Calculations on AlFe3Y2 (space group R-3m, no. 166) with PBEsol yield a N(E) within ~0.4 eV of E_F of 0.895 states/eV per atom and a maximum local spin moment of 1.681 μB. With r2SCAN+rVV10, we obtain for RhRuZrMg (space group P-43m, no. 215) a N(E) within ~0.4 eV of E_F of 0.455 states/eV per atom. With HSE06, we obtain for Sc7P3 (space group P63mc, no. 186) a N(E) within ~0.4 eV of E_F of 0.599 states/eV per atom. Calculations on WUB4 (space group Cmmm, no. 65) ((001) biaxial strain, ε = +3%) with AM05+SOC yield a N(E) within ~0.4 eV of E_F of 0.851 states/eV per atom. Calculations on Pd2Sc7Te2 (space group Imm2, no. 44) with r²SCAN yield a N(E) within ~0.4 eV of E_F of 0.863 states/eV per atom. Calculations on Ru6TiSi5 (space group Cmmm, no. 65) (ε = +1% along [010], all other strain components zero) with r²SCAN yield a N(E) within ~0.4 eV of E_F of 0.169 states/eV per atom, an elastic strain energy of 1.677 meV/atom and a uniaxial stress (tension positive) of 4.177 GPa. Calculations on Pt3NiZr4Ge4 (space group Pm, no. 6) (-3% uniaxial deformation along [010]) with r²SCAN yield a N(E) within ~0.4 eV of E_F of 0.266 states/eV per atom, an elastic strain energy of 9.383 meV/atom and a uniaxial stress (tension positive) of -5.790 GPa. With PBEsol, we obtain for WNb2Si3C6 (space group P3m1, no. 156) a N(E) within ~0.4 eV of E_F of 0.288 states/eV per atom. Calculations on CuNi3CaB (space group P6/mmm, no. 191) with LDA yield a N(E) within ~0.4 eV of E_F of 0.372 states/eV per atom. Calculations on WTiMo2Se8 (space group Imm2) with LDA yield a N(E) within ~0.4 eV of E_F of 0.343 states/eV per atom. With GFN1-xTB (tight binding), we obtain for TiWSSe3 (space group C2/m, no. 12) a N(E) within ~0.4 eV of E_F of 0.768 states/eV per atom. Calculations on Pd4Pt3Fe4Mn (space group Pmmm, no. 47) (applied [100]–[010] shear of +3%) with HSE06 (remark: not the ground state) yield a N(E) within ~0.4 eV of E_F of 0.332 states/eV per atom, a spin polarization around the Fermi energy of -31.35 % and a maximum local spin moment of 4.245 μB. Calculations on ZnMoF6 (space group P4/mmm) (P4/mmm order with 67% unlike pairs) with PBEsol yield a N(E) within ~0.4 eV of E_F of 0.344 states/eV per atom, a spin polarization around the Fermi energy of 95.41 %, a maximum local spin moment of 1.666 μB and a total energy with respect to the Fm-3m-ordered phase of 29.88 meV/atom. Calculations on Pd2UGe2 (space group I4/mmm, no. 139) with LDA yield a N(E) within ~0.4 eV of E_F of 1.656 states/eV per atom and a maximum local spin moment of 1.931 μB. As measured, it has an ordered moment of 1.97 μB (powder, for U, 4.2 K, neutron diffraction). With r²SCAN, we obtain for U4Te3O4 (space group I4/mmm) (+1.5% uniaxial strain along [001]) (remark: doubtful) a N(E) within ~0.4 eV of E_F of 0.860 states/eV per atom and a spin polarization around the Fermi energy of 98.93 %. Calculations on VCaS3 (space group Pnma, no. 62) with HSEsol yield a N(E) within ~0.4 eV of E_F of 0.115 states/eV per atom, a spin polarization around the Fermi energy of 76.52 % and a maximum local spin moment of 1.143 μB.